* B2Ce2IrRh5 (I4/mmm): optPBE-vdW (remark: doubtful: it includes the strain energy of another functional's geometry) formation enthalpy -0.7 eV atom⁻¹
* C12H4F4Br2O2 (P-1): r2SCAN+D4 (remark: doubtful: it includes the strain energy of another functional's geometry) formation enthalpy -0.4 eV atom⁻¹
* ordered Hg0.2Zn0.8S0.6Se0.4 (Imm2): DFT (PBEsol) formation enthalpy -0.6 eV atom⁻¹
* H6Li3Re (Fm-3m): r2SCAN meta-GGA formation enthalpy -0.1 eV atom⁻¹
* BaRuO3 (P21/m): r2SCAN meta-GGA formation enthalpy -1.9 eV atom⁻¹
* AgAl8IrNi2Rh4 (Imm2): SOGGA formation enthalpy -0.8 eV atom⁻¹
* NiSi (Pmmn): MS-B86bl formation enthalpy -0.4 eV atom⁻¹ [lab value: NiSi (Pnma): formation enthalpy -20.5 kcal/mol (298 K, listed as formation energy)]
* AgGaSe4Zn2 (Pm): DFT (PBEsol) formation enthalpy -0.5 eV atom⁻¹
* CW2Zn (R-3m): RPA@r2SCAN formation enthalpy 0.2 eV atom⁻¹
* Pt4Se8TaTe2 (P3m1): PET-OMat-S (machine-learned potential) (remark: doubtful: it includes the strain energy of another functional's geometry) formation enthalpy -0.4 eV atom⁻¹
* CoSbU (F-43m): BEEF-vdW (remark: doubtful) formation enthalpy -0.3 eV atom⁻¹
* C6Cs2FeLiN6 (Fm-3m): DFT-LDA (remark: doubtful: it includes the strain energy of another functional's geometry) formation enthalpy -0.2 eV atom⁻¹
* CrHf3N4 (R-3m): r2SCAN meta-GGA formation enthalpy -1.7 eV atom⁻¹
* AsLi3O4 (P-43n): DFT (PBEsol) formation enthalpy -1.8 eV atom⁻¹ [lab value: AsLi3O4 (Pmn21): formation enthalpy -1702 kJ/mol (298 K, Barin's thermochemical tables)]
* AgCa4Pd3Zn2 (C2): DFT (PBEsol) formation enthalpy -0.6 eV atom⁻¹
* Hg3ZnS2Se2 (P3m1): vdW-DF formation enthalpy -0.5 eV atom⁻¹